Simulation summary

formula, symmetry, case, experiment, method, result
CsRh5S8, C2/m, -, -, r2SCAN, bulk modulus B0 78 GPa
YTc2, Pnnm, -, -, r2SCAN, shear elastic modulus 24 GPa; tensile modulus 68 GPa
AgCuWTe4, I222, temperature: 300, -, r2SCAN+rVV10, "highest principal lattice thermal conductivity (LTC) at 300 K from an r2SCAN phonon BTE calculation 2.95 W/mK; average LTC at 300 K excluding isotope scattering, from r2SCAN Boltzmann transport calculations 2.11 W/mK; four-phonon scattering fraction for heat-carrying modes at 300 K from the Boltzmann transport equation with r2SCAN 11.9 %; κ-weighted median phonon MFP (r2SCAN, BTE, 300 K) 41.3 nm; a-axis lattice thermal conductivity at 300 K (r2SCAN, phonon BTE) 2.95 W/mK; κph(300 K) parallel to b from the Peierls–Boltzmann equation at the r²SCAN level 2.47 W/mK"
Ti4Ru7As6, Im-3m, -, -, r2SCAN, calculated energy gap 0.00 eV
(11-28)-oriented Sc3NbBe4Si4 surface, P-3m1, -, -, r2SCAN, surface energy γ 1.86 J m-2
Ag2ZnSiTe4, Pc, "temperature: 600, bands: hse06, carriers: electrons, doping: 19", -, strained cells' stresses (r2SCAN), longitudinal elastic stiffness given to AMSET 69 GPa
ZrAuGa, F-43m, -, -, r2SCAN, magnetic moment 0.00 Bohr magnetons per atom
fergusonite YNbO4, C2/c, -, -, r2SCAN+rVV10, bulk modulus B0 157 GPa
HfTaTe, P4/nmm, -, -, r2SCAN+rVV10, formation energy from the elements -0.52 eV atom⁻¹
Mg4CuAg3Sb4, I-42m, -, -, HSE06, calculated energy gap 0.00 eV
Y2TaIr2PtSb3, I-4m2, -, -, r2SCAN, formation energy from the elements -1.03 eV atom⁻¹
LiSrP, P63/mmc, -, -, r2SCAN+rVV10, formation energy from the elements -1.16 eV atom⁻¹
(10-11)-oriented Zr4WGe3 surface, P-31m, -, -, r2SCAN, surface energy γ 2.02 J m-2
BaZn5, P6/mmm, (21-30) surface, -, r2SCAN, surface energy γ 0.70 J m-2
TiO(SeO3), C2/m, -, -, r2SCAN+D4, formation energy from the elements -2.08 eV atom⁻¹
Cs7Cu7O12(O2)2, C2/m, -, -, r2SCAN+U, formation energy from the elements -1.01 eV atom⁻¹
(010)-oriented Zr9S surface, Fddd, -, -, r2SCAN, surface energy γ 1.54 J m-2
Sr3Pb2Ti6SnO18, Cm, -, -, r2SCAN, shear elastic modulus 40 GPa; tensile modulus 100 GPa
beta1-NiZn, -, -, -, r2SCAN, rms group velocity of electrons at the Fermi energy 8.27 10⁵ m/s; a-axis plasma frequency 5.52 eV; b-axis plasma energy ħω_p 5.52 eV; intraband plasma frequency for c-axis polarisation 8.07 eV
ordered In0.5Ga0.5N, Pmc21, -, "In0.5Ga0.5N (alloy, wurtzite, P63mc): band gap = 1.75 eV (film, 295 K, optical absorption)", HSE06, calculated smallest valence-to-conduction band separation at the same k-point 1.63 eV; calculated band gap with SOC 1.63 eV
(10-10)-oriented TlAlO3 surface, P63/mmc, -, -, r2SCAN, valence band maximum below the vacuum level 5.72 eV
CsInSb2As2, C2, -, -, r2SCAN+rVV10, magnetic moment 0.00 Bohr magnetons per atom
Nb9O8N, P4/mmm, -, -, r2SCAN, crystal density 7.21 g/cm^3; decomposition energy (negative if stable) 31 meV/atom; atomisation energy per atom 6.84 eV atom⁻¹; total DOS at the Fermi energy 0.35 per eV per atom
HfGeBr4Cl2, P1, -, -, r2SCAN, bulk modulus B0 9 GPa
Ir3Ge7, Im-3m, -, -, r2SCAN, bulk modulus B0 163 GPa
LaMoO3, Pnma, -, -, "r2SCAN+U with independent particles and r2SCAN+U's gap, at long wavelengths", Δn(ω→0) in the IPA 0.037; independent-particle refractive index in the long-wavelength limit 2.30
Co3Be4B2, P-62m, -, -, r2SCAN, magnetic moment 0.00 Bohr magnetons per atom
NiCd, Fd-3m, -, -, r2SCAN, magnetic moment 0.23 Bohr magnetons per atom
ordered CdAs0.5P0.5, P212121, -, -, r2SCAN+rVV10, bulk modulus B0 67 GPa
Zn3Ga4N6, Pnnm, temperature: 300, -, r2SCAN, "highest principal lattice thermal conductivity (LTC) at 300 K from an r2SCAN phonon BTE calculation 55.24 W/mK; average LTC at 300 K excluding isotope scattering, from r2SCAN Boltzmann transport calculations 45.03 W/mK; four-phonon scattering fraction for heat-carrying modes at 300 K from the Boltzmann transport equation with r2SCAN 4.0 %; κ-weighted median phonon MFP (r2SCAN, BTE, 300 K) 247.3 nm; a-axis lattice thermal conductivity at 300 K (r2SCAN, phonon BTE) 49.36 W/mK; κph(300 K) parallel to b from the Peierls–Boltzmann equation at the r²SCAN level 15.11 W/mK"
(100)-oriented Rb3Ag surface, P21/m, -, -, r2SCAN, work function 1.97 eV
CaTi2SnO6, R3, -, -, G₀W₀@r2SCAN, calculated smallest vertical QP gap minus fundamental QP gap (G₀W₀ without e–h interaction) 0.12 eV